Calculated properties

## CaLa2O4 (Fd-3m), neutral V_O, 28 atoms per supercell
r2SCAN50 results
computed widest gap near the Fermi level: 4.642 eV
computed gap between filled and empty levels: 3.246 eV

## CdZn2STe2 (P3m1)
revM06 results
computed widest gap near the Fermi level: 3.068 eV
computed gap between filled and empty levels: 3.068 eV

## Ag2In2Se3Te (C2), Br_Te, 1 in every 4 substituted
HSE results
computed widest gap near the Fermi level: 0.775 eV
computed gap between filled and empty levels: 0.000 eV

## β-calcium nitride
LDA results
computed widest gap near the Fermi level: 0.794 eV
computed gap between filled and empty levels: 0.794 eV
expt.: Ca3N2 (α, anti-bixbyite, Ia-3): band gap = 1.55 eV

## Pb2SnSTe2 (P-3m1)
HSE results
computed widest gap near the Fermi level: 0.613 eV
computed gap between filled and empty levels: 0.613 eV

## RbYIn2Cl6 (R3), Br_Cl (site 2 of 2), 1 in every 24 substituted
MS-PBEl results
computed widest gap near the Fermi level: 3.825 eV
computed gap between filled and empty levels: 3.825 eV

## MgHgS2 (Cm), Au_Mg (site 2 of 2), 1 in every 8 substituted
N12-SX results
computed widest gap near the Fermi level: 0.893 eV
computed gap between filled and empty levels: 0.893 eV
net spin moment of the cell: 1 μB
largest spin moment on one atom: 0.318 μB

## β-magnesium molybdate
DD-r2SCANH results
computed widest gap near the Fermi level: 6.799 eV
computed gap between filled and empty levels: 6.799 eV
expt.: band gap = 4.97 eV (single crystal, optical absorption edge)

## Sn2Ge2SeTe3 (R3m)
B3LYP results
computed widest gap near the Fermi level: 1.150 eV
computed gap between filled and empty levels: 1.150 eV

## PbReF6 (R-3), neutral F interstitial, 32-atom cell
BEEF-vdW results
computed widest gap near the Fermi level: 1.519 eV
computed gap between filled and empty levels: 0.000 eV

## wurtzite GaP (P63mc), V substituting for Ga, 1 in 18
r2SCAN+D3(BJ) results
computed widest gap near the Fermi level: 1.191 eV
computed gap between filled and empty levels: 1.191 eV
expt.: GaP (P63mc): band gap = 2.19 eV (nanostructure, film, 10 K, photoluminescence excitation)

## stannite Cu2CdSiTe4 (I-42m), Sb substituting for Cu, 1 in 8
PBE0 results
computed widest gap near the Fermi level: 1.495 eV
computed gap between filled and empty levels: 1.495 eV

## Ga7P3As4 (R3), Hg_Ga (site 3 of 3), 1 in every 14 substituted
GGA-PBEsol results
computed widest gap near the Fermi level: 0.742 eV
computed gap between filled and empty levels: 0.000 eV

## Li4Sr3Si2N6 (C2/m), O_N (7-fold site), 1 in every 18 substituted
GGA-PBEsol results
computed widest gap near the Fermi level: 2.026 eV
computed gap between filled and empty levels: 0.000 eV

## ScTl2SbTe4 (P2/m)
HSE results
computed widest gap near the Fermi level: 0.605 eV
computed gap between filled and empty levels: 0.605 eV

## AgAlGeS4 (I-4)
HSE results
computed widest gap near the Fermi level: 3.365 eV
computed gap between filled and empty levels: 3.365 eV

## Ba2CN2BrI (Cm), neutral C_Br, 28 atoms per supercell
TASK results
computed widest gap near the Fermi level: 4.266 eV
computed gap between filled and empty levels: 4.266 eV

## Cd5HgSbSe5 (R3), middle pair
HSE results
computed widest gap near the Fermi level: 0.779 eV
computed gap between filled and empty levels: 0.000 eV

## In2GaAlAs4 (P-4m2), Sb_As (next to 2 Ga and 2 In), 1 in every 16 substituted
r²SCAN results
computed widest gap near the Fermi level: 0.586 eV
computed gap between filled and empty levels: 0.586 eV

## HfPt2O6 (P-31m)
r2SCANh results
computed widest gap near the Fermi level: 2.921 eV
computed gap between filled and empty levels: 2.921 eV

## Sr2ZrSnO6 (C2/m)
GGA-PBEsol results
computed widest gap near the Fermi level: 3.978 eV
computed gap between filled and empty levels: 3.978 eV

## SnGe12Si3 (Pm), B substituting for Ge (site 9 of 12), 1 in 24
HSE results
computed widest gap near the Fermi level: 0.508 eV
computed gap between filled and empty levels: 0.000 eV

## Sc3In3Ga2N8 (C2/m), neutral Ga_In (site 1 of 2), 48 atoms per supercell
PBE0 results
computed widest gap near the Fermi level: 3.186 eV
computed gap between filled and empty levels: 3.186 eV

## Li2AcBS4 (I-42m)
HSE results
computed widest gap near the Fermi level: 2.833 eV
computed gap between filled and empty levels: 2.833 eV

## RbNaMg2P2 (P4mm), Cs_Rb, 1 in every 8 substituted
ωB97X results
computed widest gap near the Fermi level: 6.127 eV
computed gap between filled and empty levels: 6.127 eV

## K2AuCoO4 (Pm)
SOGGA11 results
remark: doubtful
computed widest gap near the Fermi level: 0.564 eV

## Sb6S2Te7 (P-1), neutral V_Sb (next to 2 S and 4 Te), 30 atoms per supercell
HSE06+D3(BJ) results
computed widest gap near the Fermi level: 0.485 eV
computed gap between filled and empty levels: 0.000 eV

## indium disilicate (C2/m)
DD-RSH-CAM results
computed widest gap near the Fermi level: 6.403 eV
computed gap between filled and empty levels: 6.403 eV

## AuAgS4 (P2/c)
r2SCANh results
computed widest gap near the Fermi level: 1.066 eV
computed gap between filled and empty levels: 1.066 eV

## LiYPo2 (R-3m), neutral V_Li, 28 atoms per supercell
GGA-PBEsol results
computed widest gap near the Fermi level: 0.500 eV
computed gap between filled and empty levels: 0.000 eV

## Ba3SnO (Imma)
CAM-B3LYP results
computed widest gap near the Fermi level: 2.050 eV
computed gap between filled and empty levels: 2.050 eV

## ZnAlNO (Pmc21)
HSE results
computed widest gap near the Fermi level: 3.444 eV
computed gap between filled and empty levels: 3.444 eV